Formula  Symmetry  Case  Functional  Remark  Mean atomic volume [A^3/atom]  measured
cesium lead tribromide  No. 167  -3% biaxial strain in the (0001) plane  r2SCAN  -  40.4  unstrained CsPbBr3 (Pnma): volume 39.66 Å³/atom (293 K, diffraction)
TeO3  R-3c  +1.6% biaxial strain in the (10-10) plane  PET-MAD-S 1.6 (machine-learned potential)  -  11.8  unstrained TeO3 (R-3c): volume 11.27 Å³/atom (diffraction)
Ir3Ru3MoTi  No. 99  -  rVV10  -  14.9  -
B2 PdLi  -  -  WC  -  12.8  volume 13.19 Å³/atom (diffraction)
PdHfSc2  No. 123  -  vdW-DF3-opt2  -  19.9  -
VWTiC3  No. 156  -  PBEsol  -  9.6  -
CuNbTi2  No. 225  -  HSE06  -  15.5  -
ScAl2N3  P-6m2  -1.5% uniaxial strain along [1-100]  PBEsol  -  11.0  -
Cu4Ca4Sb3As  No. 107  -  LDA  -  20.5  -
Lu3GeS2  P-3m1  -  PET-OMAD-S (machine-learned potential)  -  20.2  -
GaInCu2Se2S2  No. 42  -  r²SCAN+SOC  -  21.4  -
Hg2CdTe3  No. 119  -  Stillinger-Weber (force field)  -  33.8  -
Sc6Co3In2Ga  Cmmm  -  HSE06  doubtful  19.0  -
Sn2PdNi5  No. 139  -  r2SCAN  -  13.2  -
bromellite (beryllia)  -  -  PBEsol  -  6.9  volume 6.90 Å³/atom (diffraction)
delta-SnAu  No. 194  -  PET-OMat-S (machine-learned potential)  -  23.9  volume 22.35 Å³/atom (diffraction)